formula	symmetry	case	functional	remark	average volume per atom [Å3/atom]	experiment
TiSe2	P42/mnm	-	LDA	-	21.2	TiSe2 (P-3m1): volume = 21.60 Å³/atom (diffraction)
Pd4MgSr2Sb3	P-4m2, No. 115	(100) biaxial strain, ε = +2.4%	PET-MAD-S 1.6 (machine-learned potential)	-	23.3	-
ordered Mg0.25Cd0.75Se0.75Te0.25	Pmm2, No. 25	(001) biaxial strain, ε = -0.5%	r2SCAN	-	23.7	-
PbSiGe2	Amm2, No. 38	uniaxially strained by +1.6% along [100]	PBEsol	-	26.2	-
Y5Mo2O12	C2/m	+3% uniaxial strain along [100]	PBEsol	-	13.1	unstrained Y5Mo2O12 (C2/m): volume = 13.10 Å³/atom (diffraction)
MoScCa2O6	C2/m, No. 12	-	MACE-MPA-0 (machine-learned potential)	-	12.6	-
Zr3Se2Te4	P-3m1, No. 164	-	HSE06+D3(BJ)	-	26.4	-
ordered ScGa0.5Al1.5	R-3m, No. 166	-	r2SCAN+SOC	-	17.7	-
Sn3O4	P2_1/c, No. 14	-	LDA	-	15.9	-
Sb2Te3	R-3m, No. 166	(10-10) biaxial strain, ε = +0.75%	r2SCAN+D3(BJ)	-	31.7	-
Au6Ag2GeSb	C2, No. 5	-	PBEsol	-	17.7	-
In4Cu2Ag	R-3m, No. 166	-	HSE06	-	21.2	-
CO2	P42/mnm	-	SevenNet-l3i5+D3(BJ) (machine-learned potential)	-	14.3	CO2 (Pa-3): volume = 14.82 Å³/atom (150 K, diffraction)
C10H6F6N2O2	P-1, No. 2	6 GPa	rVV10	doubtful: the cell isn't fully relaxed	8.2	C10H6F6N2O2 (P-1) at ambient pressure: volume = 10.64 Å³/atom (294 K, diffraction)
AlAu2BO4	I-4, No. 82	-	r2SCAN	-	11.1	-
BaZn2Si	Pmmn	-	PET-OMat-S (machine-learned potential)	-	23.1	-
LaVO4	I41/a	-	HSE06	-	13.4	LaVO4 (P21/c): volume = 13.90 Å³/atom (293 K, diffraction)
IrPtBaSi2	I-4m2, No. 119	-	SCAN+rVV10	-	20.5	-
Nb5Mo3	P4/mmm	at 10 GPa	r2SCAN	-	16.3	-
CdAgAsS4	I-4, No. 82	-	PBEsol	-	24.3	-
Rb2I3BrF2	I4mm	-	HSE06	-	35.7	-
Ca2V2Ni11Pd	I4/mmm	at 4 GPa	r2SCAN	-	12.3	-
S	Pm-3m, No. 221	-	r2SCAN	-	17.0	S (Fddd): volume = 25.78 Å³/atom (diffraction)
PbSn3Te4	Pm-3m, No. 221	3 GPa	PET-OMat-S (machine-learned potential)	-	31.4	-
LiRbGeF6	P312, No. 149	-	r2SCAN	-	15.3	-
BaLa2Nb2O9	I4/mmm	-1% uniaxial strain along [100]	HSE06	-	14.1	-
Hg2Au4Y	I4/mmm, No. 139	-	r2SCAN	-	20.5	-
ordered Al0.5In0.5S	R3m, No. 160	-	TPSSh	-	20.0	-
Cr2IrAsO8	Cmmm, No. 65	-	PBEsol	-	9.7	-
Hf2Zr2CrN5	Immm	spins alternating (110) planes	r2SCAN	doubtful: this method may have relaxed the cell to another structure than the given one	11.4	-
MgTiCl6	R-3	-	WC	-	21.8	-
CrO2Cl2	P2_1, No. 4	1.5 GPa	MACE-MPA-0+D3(BJ) (machine-learned potential)	-	19.5	-